MgSiO3 post-perovskite (space group Cmcm) (-1.2% uniaxial strain along [100]) was studied in DD-RSH-CAM, where its calculated minimum direct band gap equals 9.206 eV. When unstrained MgSiO3 (enstatite, Pbca) is measured, the band gap is 8.8 eV (300 K, normal-incidence specular reflectance).
TaNiGa2 (space group P4/mmm) was studied in RPA@r2SCAN, where its formation energy per atom equals -0.3 eV/atom.
Ga5P2AsSb2 (space group R3m, rhombohedral) was studied in r2SCAN, where its density equals 5.023 g/cc, its average distance from each atom to its closest neighbor equals 2.453 angstrom, its unit-cell edge length a equals 4.084 angstrom, its c-axis lattice parameter equals 100.1 angstrom and its mean distance d_avg of the 4 nearest atoms from the Ga site equals 2.504 angstrom.
Within r2SCAN-L, RuNiSrGe2 (space group I-4m2, tetragonal) (-0.8% biaxial strain in the (100) plane) is found to have an atomic volume of 19 Å³ per atom.
Within vdW-DF, GaPd8Co2 (space group C2/m, monoclinic) is found to have an average DOS within approximately ±0.4 eV of the Fermi level of 1.004 states/eV per atom, a spin polarization near the Fermi level of -51.96 % and a maximum atom-resolved spin moment of 1.991 Bohr magnetons.
ZnPb3S4 (space group P-43m, cubic) was studied in HSE06+BSE, where its median optical transition energy equals 4.266 eV.
Within BEEF-vdW, Pt4Pd (space group C2/m, monoclinic) (remark: doubtful: it includes the strain energy of another functional's geometry) is found to have a formation energy per atom of 0.0 eV/atom.
Within PBEsol, Mn2B (dimanganese boride) (space group I4/mcm, tetragonal) (+3% biaxial strain in the (001) plane, other dimensions held) is found to have an average DOS within approximately ±0.2 eV of the Fermi level of 0.863 states/eV per atom, a ΔE vs. the undeformed cell of 35.84 meV/atom and a ⟨σ∥⟩ (tension positive) of 21.19 GPa.
wurtzite zinc telluride (space group P63mc, hexagonal) (+1.5% biaxial strain in the (11-20) plane) was studied in Stillinger-Weber (force field), where its atomic volume equals 29 Å³ per atom. Measurements on unstrained ZnTe (P63mc) find a volume of 27.59 Å³/atom (diffraction).
ScTiN2 (space group P4/mmm) (on the lattice of ScZrN2) was studied in WC, where its calculated E_gap equals 0.0 eV.
CdMgSn2Pb2Se6 (space group C2, monoclinic) was studied in r2SCAN, where its calculated E_gap equals 0.4 eV.
MnYCu2Se4 (space group I-42m, tetragonal) was studied in r2SCAN, where its average DOS within approximately ±0.2 eV of the Fermi level equals 0.470 states/eV per atom, its spin polarization near the Fermi level equals 97.16 % and its maximum atom-resolved spin moment equals 4.179 Bohr magnetons.
Within PBEsol+DMFT, Ni5PdTe6Se2 (space group R3m, rhombohedral) (-1% biaxial strain in the (0001) plane) is found to have a calculated E_gap of 0.0 eV.
Within HSE06, Tl2NiNaF6 (space group I4/mmm, tetragonal) (remark: doubtful: it includes the strain energy of another functional's geometry) is found to have a formation energy per atom of -2.1 eV/atom.
Within LDA, CaCoAuSi2 (space group I-4m2) is found to have a calculated E_gap of 0.0 eV.
Within revTPSS, GaNbO4 (gallium orthoniobate) (space group P1, triclinic) (P1 order with 65% unlike pairs) (remark: doubtful: it includes the strain energy of another functional's geometry) is found to have a formation energy per atom of -2.1 eV/atom.
Within r2SCAN+rVV10, AlMn3B4 (space group Pmmm, orthorhombic) (-2% biaxial strain in the (001) plane) (remark: doubtful) is found to have a ΔE vs. the undeformed cell of 7.948 meV/atom and a ⟨σ∥⟩ (tension positive) of -7.431 GPa.
Within PBE0, diboron trioxide-I (started as P31) is found to have a calculated E_gap of 9.2 eV. In the lab, it shows a band gap of 9.0 eV (α, hexagonal).
Ca3Sr3As4N2 (space group P-62m, hexagonal) was studied in PET-OMAD-S+D3(BJ) (machine-learned potential), where its atomic volume equals 23 Å³ per atom.
Cu10Pd4CoFe (space group C2/m, monoclinic) was studied in PET-OMat-S (machine-learned potential), where its atomic volume equals 13 Å³ per atom.
MnNaAsO4 (space group I-4, tetragonal) was studied in HSEsol, where its calculated E_gap equals 3.5 eV.
Within r2SCAN, Al2In2NAs3 (space group Cmmm, orthorhombic) is found to have an average DOS within approximately ±0.2 eV of the Fermi level of 0.345 states/eV per atom.
Nd3Pt2In3 (space group P-62m) was studied in PBEsol, where its spin polarization near the Fermi level equals 69.55 % and its maximum atom-resolved spin moment equals 3.037 Bohr magnetons.
Within PET-OMat-S (machine-learned potential), CdCuAgSiTe4 (space group I-4, tetragonal) is found to have a softest optical mode frequency at q = 0 (negative if unstable) of 32.56 cm^-1.
ordered As2Te1.5S1.5 (space group Cm, monoclinic) was studied in r2SCAN+D3(BJ), where its calculated E_gap equals 0.8 eV.
rock-salt HfN (space group Fm-3m) was studied in PBEsol, where its atomic volume equals 11 Å³ per atom. In experiments on it, the volume is 11.53 Å³/atom (diffraction).
GaIn3As3Sb (space group Amm2, orthorhombic) was studied in r2SCAN+SOC, where its atomic volume equals 29 Å³ per atom.
Co3Fe2Re3 (space group Pm, monoclinic) was studied in SOGGA, where its average DOS within approximately ±0.4 eV of the Fermi level equals 1.032 states/eV per atom and its maximum atom-resolved spin moment equals 2.407 Bohr magnetons.
Within MACE-MPA-0 (machine-learned potential), ErCsO2 (space group R-3m, rhombohedral) is found to have a stiffness matrix element C44 of 28.97 GPa, a Poisson's ratio νH in the Hill approximation of 0.258, a longitudinal acoustic velocity (polycrystalline average) of 4.362 km/s, a transverse elastic wave velocity in the polycrystal of 2.491 km/s and a ΘD (elastic) of 311.6 K.
Zn4Cd2S5Te (space group P3, trigonal) (-3% biaxial strain in the (0001) plane) was studied in r2SCAN, where its CBM effective mass equals 0.17 m_0.
Within r2SCAN0, HoLiO2 (space group R-3m, rhombohedral) is found to have a magnetization M of 1.0 Bohr magnetons per atom.
Within HSE06, Bi2NiCs2 (space group Cmcm, orthorhombic) (on the lattice of Cs2PdBi2) is found to have a calculated E_gap of 1.0 eV.